First-principles data

Ag2O3 (Fdd2), +1.5% uniaxial strain along [001] by DFT-PBEsol => atomic volume 12 Å^3/atom [expt.: unstrained Ag2O3 (Fdd2): volume = 12.36 Å³/atom (diffraction)]
rhombohedral BaBiO₃ by PET-MAD-S 1.6 (machine-learned potential) => atomic volume 17 Å^3/atom [expt.: volume = 16.52 Å³/atom (diffraction)]
Cd₂STe₆Zn₅ (R3m) by DFT-PBEsol => atomic volume 28 Å^3/atom
Br₂HfI₄Li₂ (C2/m) by DFT-r2SCAN => atomic volume 37 Å^3/atom
F₈SnSr₂ (C2/m) by DFT-r2SCAN (remark: doubtful) => harmonic mean of the directional hole effective masses 2.613 m0
AgCd₃Nb₃Ta₃ (Amm2) by DFT-PBEsol => polycrystalline longitudinal sound velocity 4.264 km/s, transverse sound velocity v_t of the polycrystalline aggregate 2.208 km/s, Debye temperature Θ_D from the average sound velocity 279.4 K
Al₂As₃In₃P₂ (R3m) by DFT-HSE06 => computed bandgap 1.2 eV
NbRuTi₃ (R3m) by MS0 => formation energy per atom -0.3 eV atom⁻¹